Task: estimate the DFT-PBEsol result for a neutral Pd-on-Se antisite in PdSbSe (P213) (24-atom cell).
Answer: mean outward NN displacement Δr around the defect -0.047 Å and maximum displacement of a host atom from its unrelaxed position 0.483 Å

Q: What does PW91 give for a (010) film of TiSi (about 8 Å thick, with Nb for the outermost Ti)?
A: The work function is 3.85 eV.

Q: What does DFT-PBE give for In-site Hg (HgIn) in LiInO2 (I41/amd, tetragonal) (substituted fraction x = 1/8) (remark: doubtful: the moment doesn't fit the electron count, so bands are partly filled on this k-mesh)?
A: The theoretical widest gap in the density of states around E_F is 0.752 eV and the theoretical HOMO-LUMO energy gap ΔE_HL is 0.000 eV.
Measurements on undoped LiInO2 (tetragonal, I41/amd) find a band gap of 4.0 eV (powder, UV-vis diffuse reflectance).

Q: What does HSE06@PBE give for a 2D slab of ordered Mg0.5Zn0.5Sn3O4?
A: The theoretical VBM–CBM gap is 3.53 eV.

Q: What does DFT-r2SCAN give for Si substituting for As (site 1 of 2) in TiP-type ZrAs (P63/mmc) (1 in 16)?
A: The density of electronic states g(E) within roughly 0.4 eV on either side of the Fermi level is 0.342 states/eV per atom.

Task: estimate the LAK result for Mo2GaC MAX phase (ε_biaxial = +1.2%, strain plane (0001) in the ordered-cell basis).
Answer: density of electronic states g(E) within roughly 0.4 eV on either side of the Fermi level 0.549 states/eV per atom

Q: What does DFT-PBE give for a neutral Cu-on-Al antisite (CuAl) in chalcopyrite CuAlS2 (I-42d, tetragonal) (32-atom cell, μ_i = μ_i(pure element)) (remark: doubtful: it includes the strain energy of another functional's geometry)?
A: The formation energy is 2.31 eV.

Q: What does DFT-r2SCAN give for a (110) thin film of FeRh (ca. 8 Å thick)?
A: The work function is 4.82 eV.

Task: estimate the DFT-PBEsol result for Tl-site Sn (SnTl) in CsCl-type MgTl (x_Sn = 6.25%).
Answer: density of electronic states g(E) within roughly 0.4 eV on either side of the Fermi level 0.372 states/eV per atom

Task: estimate the PBEsol+D3 result for a neutral In vacancy (site 3 of 4) in In2AlN3 (P3m1) (36-atom cell) (remark: doubtful: the moment doesn't fit the electron count, so bands are partly filled on this k-mesh).
Answer: total spin moment per cell 2.797 μ_B and maximum atom-resolved spin moment 0.744 μ_B

Q: What does revPBE give for a neutral Ge vacancy defect (VGe) (next to 3 Pb and 1 Si) in PbSiGe2 (R3m, rhombohedral) (28-atom cell, μ_i = μ_i(pure element)) (remark: doubtful: it includes the strain energy of another functional's geometry)?
A: The formation energy is -0.88 eV.

Task: estimate the DFT-PBEsol result for the (10-10) surface plane of CrMn3Te4 (P-3m1, trigonal) (3.6 Å thick film) (remark: not the ground state; doubtful).
Answer: surface energy γ 0.60 J m-2

Task: estimate the DFT (LDA) result for a neutral H interstitial in TaWMo2Se8 (P-6m2) (36-atom cell, from the pure elements) (remark: doubtful: it includes the strain energy of another functional's geometry).
Answer: formation energy 0.60 eV

Q: What does PBE+D3(BJ) give for the (110) surface of CsCl-type CsI (Pm-3m) (6.4 Å film) (remark: doubtful: it includes the strain energy of another functional's geometry)?
A: The surface energy γ is 0.20 J m-2.

Q: What does DFT-r2SCAN give for Al-site Cd (CdAl) (site 3 of 7) in ordered Ga0.125Al0.875As0.5Sb0.5 (Cm, monoclinic) (x_Cd = 7.14%)?
A: The theoretical widest gap in the density of states around E_F is 0.534 eV and the theoretical HOMO-LUMO energy gap ΔE_HL is 0.000 eV.

Task: estimate the DFT-PBE result for the (001) surface plane of B1 PbSe (18.3 Å thick film).
Answer: theoretical VBM–CBM gap 0.74 eV
In the lab, bulk PbSe (Fm-3m) shows a band gap of 0.26 eV (295 K, optical absorption edge).

Q: What does DFT-PBE give for YFe2B2 (I4/mmm, tetragonal)?
A: The unit-cell parameter a is 3.607 Å, the lattice parameter c is 9.430 Å, the calculated density is 6.014 g/cm³, the mean NN distance is 2.191 Å and the minimum nearest-neighbour distance is 1.999 Å.
In experiments on YFe2B2 (I4/mmm), a = 3.546 Å (ThCr2Si2 type, 298 K).

Q: What does DFT-PBEsol give for a sheet of 6R-TaS2 (R3m) (1 layer)?
A: The density of electronic states g(E) within roughly 0.2 eV on either side of the Fermi level is 0.493 states/eV per atom.

Task: estimate the r2SCAN+D3(BJ) result for a 2D slab of BiSbSTe2 (R3m, rhombohedral) (1 layer thick) (remark: doubtful).
Answer: electron affinity (EA) 4.17 eV

Task: estimate the DFT-r2SCAN result for CaI2 (Pnnm, orthorhombic).
Answer: unit-cell parameter a 7.146 Å, b lattice parameter 7.600 Å, lattice parameter c 4.628 Å, calculated density 3.883 g/cm³, mean NN distance 3.134 Å and minimum nearest-neighbour distance 3.134 Å
When CaI2 (P-3m1) is measured, the density is 3956 kg/m³ (298 K).

Q: What does optB88-vdW give for MnFeNi2 (Pmmm, orthorhombic) (remark: doubtful: it includes the strain energy of another functional's geometry)?
A: The formation energy is 0.00 eV atom⁻¹.

Task: estimate the SevenNet-l3i5+D3(BJ) (machine-learned potential) result for Zn5S2Se2Te (I-4m2) (remark: without LO-TO splitting).
Answer: ω_max(Γ) 296 cm-1

Task: estimate the BLYP+D3(BJ) result for the (110) surface of zinc-blende ZnSe (F-43m) (10.0 Å film).
Answer: electron affinity (EA) 3.63 eV
Measurements on it find an electron affinity of 4.12 eV ((110) face, photoemission ionisation energy minus band gap).

Task: estimate the DFT-r2SCAN result for the (11-20) surface plane of GaBN2 (P3m1, trigonal) (5.7 Å thick film).
Answer: electron affinity (EA) 3.10 eV